First-principles data

crystal & symmetry & expt. & theory & remark & calculated band gap E$_{g}$ [eV] \\
\hline
KHCO$_{2}$ & Cmcm & - & HSE06 & - & 6.13 \\
FeLiO$_{6}$Pm$_{2}$ & R$\bar{3}$ & - & HSE06 & 4f levels left out & 2.65 \\
Ca$_{4}$F$_{2}$O$_{7}$Si$_{2}$ & P2$_{1}$/c & - & HSE06 & - & 6.45 \\
CuMg2Nb2O8 & C2/c & - & HSE06 & - & 3.34 \\
AgKNa$_{2}$O$_{2}$ & Pnnm & - & HSE06 & - & 3.16 \\
AgBaCe$_{2}$S$_{5}$ & I4/mcm & - & HSE06 & HSE06 closes the semilocal gap, though in our runs on magnetic salts it nearly always widened so narrow a gap, so its electrons may have settled in another state & 0.00 \\
AgF$_{4}$MgNa & Imma & - & r²SCAN & - & 2.66 \\
Cs3Tm3PaS8 & R-3m & - & HSE06 & 4f levels left out & 1.72 \\
Bi$_{3}$InSe$_{6}$ & R3m & Bi1.5In0.5Se3 (alloy, R-3m): band gap 0.6 eV (film, optical) & HSE06 & - & 0.98 \\
Pd & Fm-3m & band gap 0 eV (a metal, no gap) & HSE06 & - & 0.00 \\
YSc2Zn3 & P4/mmm & - & r²SCAN & - & 0.00 \\
KAcPtO3 & C2/m & - & HSE06 & - & 2.07 \\
HgKO$_{2}$Rb & I4mm & - & HSE06 & - & 3.47 \\
Zr4InC2Se & P-6m2 & - & r²SCAN & - & 0.00 \\
BiI$_{2}$PSr$_{4}$ & P2/m & - & HSE06 & - & 1.44 \\
Ag$_{3}$As$_{2}$O$_{8}$ & P2$_{1}$/c & - & r²SCAN & - & 0.44 \\
AsFr$_{2}$Li & Cmcm & - & r2SCAN+rVV10 & - & 0.78 \\
Al$_{6}$PtRh$_{5}$ & Cmmm & - & r²SCAN & - & 0.00 \\
CaSnVF6 & P-31c & - & r2SCAN+U & - & 1.98 \\
LaPPt & P$\bar{6}$m2 & - & HSE06 & - & 0.00 \\
LaPdY$_{2}$ & P4/mmm & - & r²SCAN & - & 0.00 \\
NiPd$_{3}$Se$_{4}$ & P4$_{2}$/m & - & HSE06 & - & 0.41 \\
La3AuGa2 & P4/mmm & - & r²SCAN & - & 0.00 \\
Br$_{3}$Ga$_{2}$Na & I4/mmm & - & r2SCAN+rVV10 & - & 1.97 \\
Ca$_{3}$Ga$_{2}$P$_{4}$ & C2/c & - & HSE06 & - & 1.68 \\
C12H28B10Si2 & C2/m & - & HSE06 & - & 5.41 \\
(N2H5)2(C6O4Cl2) & P21/c & - & HSE06 & - & 2.43 \\
B$_{2}$Ge$_{2}$O$_{8}$Sr & Pnma & - & HSE06 & - & 5.94 \\
KNaCu2Se2 & P-3m1 & - & HSE06 & - & 1.26 \\
Cu$_{2}$NbNdO$_{8}$Ra$_{2}$ & P4/mmm & - & HSE06 & 4f levels left out & 2.50 \\
BiO$_{6}$RhSr$_{2}$ & C2/m & - & r²SCAN & - & 0.14 \\
K$_{4}$MnS$_{4}$ & P4$_{2}$/nmc & - & HSE06 & - & 0.64 \\